monoclinic Cd2Si2AsP3 in C2 by DD-r²SCANH with spin-orbit coupling => theoretical energy gap 2.0 eV
CuZnW2O8 in P-1 by DFT-HSE06 => theoretical energy gap 3.3 eV
tetragonal FeCrTeO6 in P-42_1m by DFT-HSE06 => theoretical energy gap 3.0 eV
rhombohedral BaAlBO4 in R3 by DFT-HSE06 => theoretical energy gap 6.1 eV
tetragonal LiTlSe in P4/nmm by DFT-HSE06 => theoretical energy gap 1.2 eV
tetragonal CsN3 in I4/mcm by DD-RSH-CAM with spin-orbit coupling => theoretical energy gap 7.6 eV
triclinic BaGa2SiSe6 in P1 by r²SCANh => theoretical energy gap 3.2 eV [experiment: BaGa2SiSe6 (trigonal, R3): band gap = 2.88 eV]
K3Hg11 in Immm by DFT-r2SCAN => theoretical energy gap 0.0 eV
orthorhombic Ag3AsSe4 in Pmn2_1 by DD-r²SCANH with spin-orbit coupling => theoretical energy gap 0.8 eV
orthorhombic Ho3CoO6 in Cmc2_1 by DFT-HSE06 (remark: 4f levels left out) => theoretical energy gap 3.3 eV
orthorhombic RbSm2CuSe4 in Cmcm by DFT-HSE06 (remark: 4f levels left out) => theoretical energy gap 1.7 eV
orthorhombic NaRa3Ti5Ta3O21 in Cmc2_1 by DFT-HSE06 => theoretical energy gap 3.8 eV
γ-Ba4Ta2O9 in P6_3/m by DFT-HSE06 => theoretical energy gap 5.6 eV
monoclinic TiO(SO4) in C2/c by r²SCAN+rVV10 => theoretical energy gap 3.1 eV
tetragonal Ga4GeSb2Se in I-4 by DFT-r2SCAN => theoretical energy gap 0.5 eV
sulvanite Cu3NbS4 in P-43m by DD-RSH-CAM with spin-orbit coupling => theoretical energy gap 3.2 eV
hexagonal TiCrIr2B2 in P-62m by DFT-r2SCAN => theoretical energy gap 0.0 eV
Sr3Al3TaSi2O14 in P321 by G0W0 with spin-orbit coupling => theoretical energy gap 7.5 eV
tetragonal Cu2BeGeS4 in I-42m by r²SCANh => theoretical energy gap 1.4 eV
tetragonal Mg2SnGeP4 in I-4 by TASK => theoretical energy gap 2.3 eV
orthorhombic Ca2La2O5 in Cmce by DFT-HSE06 => theoretical energy gap 5.0 eV
rhombohedral YZn2SbO6 in R3 by DFT-r2SCAN => theoretical energy gap 2.7 eV
CdZn4Se5 in I-4 by r²SCAN+rVV10 => theoretical energy gap 1.7 eV [experiment: Cd0.2Zn0.8Se (alloy, zincblende, F-43m): band gap = 2.37 eV (film, 300 K, spectroscopic ellipsometry)]
monoclinic ZnSbO2Cl in P2_1/c, no spin by r²SCAN+rVV10 => theoretical energy gap 3.4 eV
cubic Sc2OsPd in Fm-3m by r²SCAN+rVV10 => theoretical energy gap 0.0 eV
aragonite-type LaBO3 by G0W0 with spin-orbit coupling => theoretical energy gap 8.3 eV
hexagonal BaErAl3SiO3N4 in P6_3mc by r²SCANh (remark: 4f levels left out) => theoretical energy gap 3.9 eV
rhombohedral Y3GaS6 in R3 by DFT-HSE06 => theoretical energy gap 2.5 eV [experiment: Y3GaS6 (Cmc21): band gap = 2.88 eV (powder, optical absorption edge)]
Ag2AlBSe4 in I-4 by DFT-HSE06 => theoretical energy gap 2.4 eV
monoclinic SrPbGeO5 in C2/c by DFT-HSE06 => theoretical energy gap 2.8 eV
orthorhombic CaBeO2 in P2_12_12_1 by DFT-HSE06 => theoretical energy gap 7.1 eV
rhombohedral MgNiGe2O6 in R3 by DFT-HSE06 => theoretical energy gap 4.9 eV